| Compound | Space group | Method | Result | measured |
|---|---|---|---|---|
| Cu3 S2 Se1 | R3m, No. 160 | SevenNet-0 (machine-learned potential) | bulk elastic modulus 81 GPa | - |
| MgS | F-43m | DFT-PBEsol | mean atomic volume 22.5 Å³ per atom | MgS (Fm-3m): volume = 17.61 Å³/atom (diffraction) |